Computed values

Task: estimate the PBEsol result for TaNi5 in Cmmm.
Answer: density of states within about 0.2 eV of the Fermi level 0.806 states/eV per atom, shear modulus (Hill average) 101.5 GPa, Young's modulus (Hill average) 266.5 GPa, Poisson's ratio (Hill average) 0.313, longitudinal speed of sound in a polycrystal 5.687 km/s and transverse speed of sound in a polycrystal 2.968 km/s

Q: What does optB88-vdW give for Al3Ru in Pm-3n?
A: The density of states within about 0.2 eV of the Fermi level is 0.370 states/eV per atom.

Q: What does HSE06 give for PbAlMn2 in I4mm?
A: The density of states within about 0.2 eV of the Fermi level is 0.440 states/eV per atom, the mean Fermi velocity is 2.729 10⁵ m/s, the shear modulus (Hill average) is 79.32 GPa, the Young's modulus (Hill average) is 195.6 GPa, the elastic constant C11 is 274.4 GPa and the elastic constant C12 is 26.29 GPa.

Task: estimate the rMS-RPBEl result for ordered AlAs0.5Sb0.5 in P4/nmm (remark: doubtful).
Answer: density of states within about 0.2 eV of the Fermi level 0.363 states/eV per atom

Task: estimate the PBEsol result for orthorhombic molybdenum monoboride (ε_biax = +1.6% in the (001) plane, all other strains zero).
Answer: density of states within about 0.2 eV of the Fermi level 0.483 states/eV per atom, mean Fermi velocity 5.603 10⁵ m/s, energy relative to the unstrained cell 12.01 meV/atom and mean in-plane stress, positive in tension 11.30 GPa

Q: What does r2SCAN give for NiN in F-43m (on the lattice of MnN)?
A: The density of states within about 0.2 eV of the Fermi level is 0.837 states/eV per atom, the mean Fermi velocity is 5.230 10⁵ m/s and the largest spin moment on one atom is 0.004 μB.

In experiments on unstrained TaCo2Al (Fm-3m), the ordered moment is 0.75 μB (for Co).
Task: estimate the PBEsol result for TaCo2Al in Fm-3m (-1.5% uniaxial strain along [110]).
Answer: density of states within about 0.2 eV of the Fermi level 0.462 states/eV per atom, mean Fermi velocity 2.835 10⁵ m/s, spin polarisation near the Fermi level 13.16 %, largest spin moment on one atom 0.982 μB, energy relative to the unstrained cell 2.723 meV/atom and uniaxial stress, positive in tension -4.317 GPa

Q: What does WC give for Au4Ti in I4/m (under uniaxial strain of +1.5% in the [100] direction, other dimensions fixed)?
A: The density of states within about 0.2 eV of the Fermi level is 0.689 states/eV per atom.

Q: What does GAM give for Cd2Ca3Sb4 in C2/m?
A: The density of states within about 0.2 eV of the Fermi level is 0.268 states/eV per atom.

Task: estimate the r2SCAN result for Al2PtRh in Fm-3m.
Answer: density of states within about 0.2 eV of the Fermi level 0.606 states/eV per atom, mean Fermi velocity 5.135 10⁵ m/s, Drude plasma energy (mean over directions) 6.658 eV, resistivity times mean free path, ρλ (mean over directions) 7.713 10⁻¹⁶ Ω m² and energy relative to the I4/mmm structure 28.52 meV/atom

Task: estimate the SCAN+rVV10 result for titanium ditelluride in I4/mmm.
Answer: density of states within about 0.2 eV of the Fermi level 0.527 states/eV per atom, spin polarisation near the Fermi level 77.40 % and largest spin moment on one atom 1.365 μB

Task: estimate the HSEsol result for Re2N in P6_3/mmc.
Answer: density of states within about 0.2 eV of the Fermi level 0.246 states/eV per atom

Q: What does MS-B86bl give for D022 niobium trialuminide?
A: The density of states within about 0.2 eV of the Fermi level is 0.154 states/eV per atom and the mean Fermi velocity is 2.874 10⁵ m/s.

Q: What does rMS-RPBEl give for HgW3 in Pm-3n?
A: The density of states within about 0.2 eV of the Fermi level is 0.365 states/eV per atom.

Task: estimate the HISS result for Ni2LaMgAs2 in P-3m1.
Answer: density of states within about 0.2 eV of the Fermi level 0.313 states/eV per atom

Q: What does MS-PBEl give for Pt3SeS3Te2 in P3m1 ((0001) plane strained biaxially by +1.2%)?
A: The density of states within about 0.2 eV of the Fermi level is 0.371 states/eV per atom.

Q: What does HSE06 give for Pt5Ti in Cmmm?
A: The density of states within about 0.2 eV of the Fermi level is 0.571 states/eV per atom.

Task: estimate the rev-vdW-DF2 result for NbTaTi2Ge2 in P-4m2 (lattice parameters set to Sc2TaNbGe2 values).
Answer: density of states within about 0.2 eV of the Fermi level 0.718 states/eV per atom

Task: estimate the r²SCAN+SOC result for Zr2Co in I4/mmm (on the lattice of Ti2Co).
Answer: density of states within about 0.2 eV of the Fermi level 0.831 states/eV per atom

Q: What does PBEsol give for Zn2AgZr3 in P4/mmm?
A: The density of states within about 0.2 eV of the Fermi level is 0.770 states/eV per atom, the Drude plasma energy (mean over directions) is 4.010 eV, the Drude plasma energy (in the basal plane) is 4.209 eV, the Drude plasma energy (along c) is 3.580 eV, the resistivity times mean free path, ρλ (mean over directions) is 14.21 10⁻¹⁶ Ω m² and the resistivity times mean free path, ρλ (in the basal plane) is 12.27 10⁻¹⁶ Ω m².

Q: What does LDA give for In3BN4 in P-43m (at 3 GPa)?
A: The density of states within about 0.2 eV of the Fermi level is 0.033 states/eV per atom.

Task: estimate the WC result for AgNi3Mn2 in P4/mmm.
Answer: density of states within about 0.2 eV of the Fermi level 0.604 states/eV per atom, spin polarisation near the Fermi level 8.57 % and largest spin moment on one atom 3.173 μB

Task: estimate the r2SCAN result for In2NAs in P-4m2 ((001) plane strained biaxially by -0.8%).
Answer: density of states within about 0.2 eV of the Fermi level 0.169 states/eV per atom, mean Fermi velocity 2.909 10⁵ m/s, energy relative to the unstrained cell 0.944 meV/atom and mean in-plane stress, positive in tension -0.790 GPa

Q: What does rSCAN give for GaNiY in P-6m2?
A: The density of states within about 0.2 eV of the Fermi level is 0.730 states/eV per atom and the mean Fermi velocity is 4.766 10⁵ m/s.

Task: estimate the HSE06 result for ZrAuGa in P63mc.
Answer: density of states within about 0.2 eV of the Fermi level 0.225 states/eV per atom

Task: estimate the r²SCAN+SOC result for YZrAl in P4/nmm.
Answer: density of states within about 0.2 eV of the Fermi level 0.930 states/eV per atom

Task: estimate the rVV10 result for NiSi2 in Fm-3m.
Answer: density of states within about 0.2 eV of the Fermi level 0.308 states/eV per atom and mean Fermi velocity 6.966 10⁵ m/s

Task: estimate the PBEsol result for Nb4GeC2Sb in P-6m2.
Answer: density of states within about 0.2 eV of the Fermi level 0.518 states/eV per atom, shear modulus (Hill average) 91.16 GPa, Young's modulus (Hill average) 236.7 GPa, elastic constant C11 289.6 GPa, elastic constant C12 130.7 GPa and elastic constant C13 160.3 GPa

Task: estimate the rev-vdW-DF2 result for Y3Au2Ga in P4/mmm.
Answer: density of states within about 0.2 eV of the Fermi level 0.590 states/eV per atom

Q: What does PBEsol give for In3SbSe2 in Immm (under an applied pressure of 0.5 GPa)?
A: The density of states within about 0.2 eV of the Fermi level is 0.298 states/eV per atom.

Q: What does LDA give for TiO in P-62m (+1.5% biaxial strain in the (0001) plane)?
A: The density of states within about 0.2 eV of the Fermi level is 0.168 states/eV per atom.

Task: estimate the OFR2 result for IrCaGe2 in R-3m (lattice parameters set to SrIrGe2 values).
Answer: density of states within about 0.2 eV of the Fermi level 0.607 states/eV per atom and mean Fermi velocity 4.095 10⁵ m/s